{"formula": "hexagonal NbSi2", "xc": "r²SCAN", "C11 [GPa]": 367, "C12 [GPa]": 68.6, "C13 [GPa]": 82.1, "C33 [GPa]": 467, "C44 [GPa]": 144, "lab value": "C11 380.2 GPa (single crystal, resonant ultrasound spectroscopy), C12 75.9 GPa (single crystal, resonant ultrasound spectroscopy), C13 88.3 GPa (single crystal, resonant ultrasound spectroscopy), C33 468 GPa (single crystal, resonant ultrasound spectroscopy), C44 145.3 GPa (single crystal, resonant ultrasound spectroscopy)"}